Simulation summary

compound  symmetry  system  method  remark  result  measured
ClInO  Pmmn  two-dimensional crystal, 1-layer-thick film  PBE+D3  doubtful  orientationally averaged effective hole mass (harmonic average) 1.318 m0  -
AgBaBi  P6$_{3}$/mmc  (11-20) facet, 7.4 Å slab  r2SCAN meta-GGA  -  electron affinity 3.63 eV  -
ZrTi3O8  Pm  neutral Ti interstitial, 24-atom cell  r2SCAN meta-GGA  -  largest displacement magnitude among host-lattice atoms 0.397 Å  -
AgP2BiSe6  R-3  sheet, 4 layers  HSE06@PBE  -  E$_{vac}$ − E$_{VBM}$ 5.87 eV  -
NbS$_{2}$Se$_{2}$W  P-6m2  -  GFN1-xTB (tight binding)  -  average DOS within approximately ±0.4 eV of the Fermi level 0.585 states/eV per atom; C11 69.23 GPa; C12 69.35 GPa; C13 21.67 GPa; C33 87.85 GPa; C44 7.77 GPa  -
alpha-Ge$_{3}$N$_{4}$  -  neutral N self-interstitial, 28-atom simulation cell, N-rich chemical potentials  RPBE  doubtful: it includes the strain energy of another functional's geometry  E$_{f}$ 5.15 eV  -
C$_{6}$Nb$_{3}$TaV$_{2}$  C2/m  (100) facet, 4.6 Å slab  DFT-LDA  doubtful: it includes the strain energy of another functional's geometry  E$_{surf}$ 3.66 J/m^2  -
trigonal ordered HfS$_{0.5}$Se$_{0.5}$Te  P3m1  Zr$_{Hf}$ defect (site 2 of 4), 1 in every 12 substituted  DFT (PBE)  doubtful: it includes the strain energy of another functional's geometry  substitution energy -0.15 eV  -
CdCl$_{4}$Mn  C2/m  -  DFT-LDA  -  formation energy from the elements -1.25 eV/atom  -
Al$_{5}$GaN$_{6}$  P31m  -  HSE06@PBE  -  calculated minimum direct band gap 5.132 eV  -
Cd2GeSiO6  P21/c  -  MACE-MPA-0 (machine-learned potential)  -  average volume per atom 10.1 Å^3/atom  -
KCuH3  I4/mcm  Ba substituting for K, 1 in 8  DFT-LDA  doubtful: it includes the strain energy of another functional's geometry  substitution energy -1.78 eV  -
B1 InP  -  -  MACE-MPA-0 (machine-learned potential)  -  formation energy from the elements 0.00 eV/atom  InP (F-43m): formation enthalpy -88.7 kJ/mol (298 K)
hexagonal GeO$_{2}$  -  neutral Ge vacancy, periodic cell with 27 atoms  DFT (PBEsol)  -  calculated largest eigenvalue gap in the neighborhood of the Fermi level 1.641 eV; calculated gap between the highest occupied and lowest unoccupied levels 0.351 eV  undoped GeO2 (hexagonal, quartz type, P3121): band gap 6.6 eV
β-Ga2O3  C2/m  (100) surface, 17.9 Å film  HSE06@PBE  -  calculated energy gap 3.96 eV  bulk Ga2O3 (β, C2/m): optical gap 4.7 eV (single crystal, (100) face, UV transmission)
WS2  P63/mmc  -  DFT-LDA  -  average volume per atom 17.1 Å^3/atom  volume 17.68 Å³/atom (diffraction)